formula, space group, case, experiment, functional, remark, ΔEf [eV per atom]
CuIn, P4/mmm, started as P4/mmm, -, PBEsol, doubtful: it includes the strain energy of another functional's geometry, 0.1
Pt₄GeSi₃, R3m, -, -, r2SCAN, -, -0.5
HfZr2N3, Cmcm, -, -, PET-OMat-S (machine-learned potential), -, -1.8
Li2PbTa2O7, I4/mmm, -, -, r2SCAN, -, -2.7
VNbSi₂, Pmmm, -, -, PBEsol, -, -0.4
Cu₂MnTiS₄, I-42m, -, -, MACE-MPA-0 (machine-learned potential), not the ground state, -0.7
MnTe, P6₃/mmc, -, "MnTe (hexagonal, P63/mmc): formation enthalpy = -109.2 kJ/mol (298 K)", PBEsol, not the ground state, 0.0
YTaO₄, P-4m2, -, "YTaO4 (M' monoclinic, P2/c): formation enthalpy = -2067 kJ/mol, or -3.571 eV/atom (powder, 298 K, oxide melt solution calorimetry with literature oxide enthalpies)", r2SCAN, doubtful: it includes the strain energy of another functional's geometry, -3.4
Cs2InAlH6, Fm-3m, -, -, PBEsol, -, -0.1
NaLiGe₂, Imm2, -, -, r2SCAN+D3(BJ), doubtful: it includes the strain energy of another functional's geometry, 0.1
Nd₂FeO₄, I4/mmm, -, -, PBE, -, -2.6
SrBaHf2O6, P4/mmm, -, -, PBEsol, -, -3.5
PbZrCO, P3m1, -, -, rev-vdW-DF2, -, -0.7
CaNb₂O₆, R3, -, "CaNb2O6 (Pbcn): formation enthalpy = -2664 kJ/mol (powder, 298.15 K)", r2SCAN, doubtful: it includes the strain energy of another functional's geometry, -3.0
Pd₂GeSi₂, I4/mmm, -, -, r2SCAN, doubtful: it includes the strain energy of another functional's geometry, -0.1
Nb4WC5, R-3m, -, -, PBE, -, -0.5
tetragonal perovskite CaMnO₃, -, -, CaMnO3 (Pnma): formation enthalpy = -1238 kJ/mol (powder), PBE, -, -2.3
MgCu₃S₂Se₂, P3m1, -, -, LDA, -, -0.4
beta-Sn₃N₄, P6₃/m, -, -, PBE+D3(BJ), doubtful: it includes the strain energy of another functional's geometry, 0.2
Re₂SSeTe₂, P3m1, -, -, LAK, doubtful: it includes the strain energy of another functional's geometry, 0.1
WMoSe₄, P-3m1, -, -, rev-vdW-DF2, doubtful: it includes the strain energy of another functional's geometry, -0.6
Fe₅Rh₄Ni, P4/m, -, -, PBE, -, 0.0
AuAg9InSn, P4mm, -, -, PET-OMAD-S (machine-learned potential), -, 0.0
BaSrBiCl, P4/mmm, -, -, BLYP, -, -1.6
rock-salt LiCl, Fm-3m, -, formation enthalpy = -408.5 kJ/mol (compiled standard enthalpy), PBE, -, -1.9
In₃TeSeS, Cm, -, -, TPSS, doubtful: it includes the strain energy of another functional's geometry, -0.4
WC, F-43m, -, "WC (simple hexagonal metal sublattice, P-6m2): formation enthalpy = -41 kJ/mol, or -0.21 eV/atom (298 K)", LDA, -, 0.5
Cr₂Fe₂C, P4/mmm, -, -, MACE-MPA-0 (machine-learned potential), -, 0.1
AgBiCl₄, C2/m, -, -, PBE+D3, doubtful: it includes the strain energy of another functional's geometry, -0.9
Cd₅SSe₂Te₂, Imm2, -, -, LDA, -, -0.4
Hg₂ZnS₃, C2, -, -, LDA, doubtful: it includes the strain energy of another functional's geometry, -0.4
Cd₂PCl, R-3m, -, -, PET-OMat-S (machine-learned potential), -, -0.4